Compound & Space group & Method & Bulk modulus [GPa] & experimental value \\
\hline
pseudocubic Si3P4 & P-43m & DFT (PBEsol) & 74 & - \\
rhombohedral GaIn3Ge4O14 & R-3m & MACE-MPA-0 (machine-learned potential) & 184 & - \\
cubic SnInTi6 & Pm-3 & r2SCAN meta-GGA & 118 & - \\
trigonal Y3PBi2 & P-3m1 & MACE-MPA-0 (machine-learned potential) & 60 & - \\
AlAsO4 & P2/c & CHGNet 0.3.0 (machine-learned potential) & 209 & AlAsO4 (low-quartz type, P3121): bulk modulus = 36 GPa (single crystal, single-crystal X-ray diffraction in diamond-anvil cell) \\
CaCuRuGe2 & I-4m2 & PET-OMat-S (machine-learned potential) & 91 & - \\
rhombohedral Cu3NiMg2 & R-3m & EAM (force field) & 113 & - \\
NbMo2C2 & R-3m & DFT (PBEsol) & 296 & - \\
BaSrICl3 & R3m & DFT (PBEsol) & 24 & - \\
tetragonal In4P2AsSb & P-4m2 & DFT (PBEsol) & 56 & - \\
monoclinic Nb5VN3 & Cm & PET-OMat-S (machine-learned potential) & 237 & - \\
BiGaF6 & R-3 & DFT (PBEsol) & 13 & - \\